{"formula": "wolframite-type MoNiO4", "sg": "P2/c", "case": "under 20 GPa pressure", "experimental value": "MoNiO4 (C2/m) at ambient pressure: ordered moment 1.45 μB (for Ni, 1.5 K, neutron powder diffraction)", "xc": "mTASK", "highest spin moment of any atom [μB]": 1.670}
{"formula": "rhombohedral V2ZnMg3O8", "sg": "R-3m", "case": "under uniaxial strain of -2.4% in the [0001] direction", "xc": "PBEsol", "highest spin moment of any atom [μB]": 0.959, "E_strain [meV per atom]": 4.026, "uniaxial stress (tension positive) [GPa]": -5.042}
{"formula": "cubic Zn3CrSe4", "sg": "P-43m", "case": "AFM stacking of FM (111) layers", "xc": "HSE06", "highest spin moment of any atom [μB]": 3.725}
{"formula": "tetragonal VGdO4", "sg": "I4_1/amd", "case": "under uniaxial strain of -2.4% in the [001] direction", "xc": "PBEsol+U+SOC", "highest spin moment of any atom [μB]": 6.807, "max. abs. orbital moment on a single atom [μB]": 0.007}
{"formula": "tetragonal Mn3Sr2Sb2O2", "sg": "I4/mmm", "case": "ferromagnetic", "experimental value": "Mn3Sr2Sb2O2 (I4/mmm): ordered moment 4.2 μB (for Mn, neutron powder diffraction)", "xc": "HSE06", "highest spin moment of any atom [μB]": 4.489}
{"formula": "PuBr3", "case": "2D sheet", "xc": "HSE06", "highest spin moment of any atom [μB]": 4.992}
{"formula": "CuCrO2", "sg": "P63/mmc", "case": "+1.5% biaxial strain in the (0001) plane", "experimental value": "CuCrO2 (R-3m): ordered moment 2.8 μB (for Cr, give or take 0.2, the largest moment of an elliptical helix, at 5 K, by neutron diffraction, on a single crystal)", "xc": "HSE06", "highest spin moment of any atom [μB]": 2.904}
{"formula": "Ag2MnSeO6", "sg": "R3", "case": "spins up-up-down", "xc": "HSE06", "highest spin moment of any atom [μB]": 2.942, "energy relative to the ferromagnetically initialized state [meV per Mn atom]": 0.637}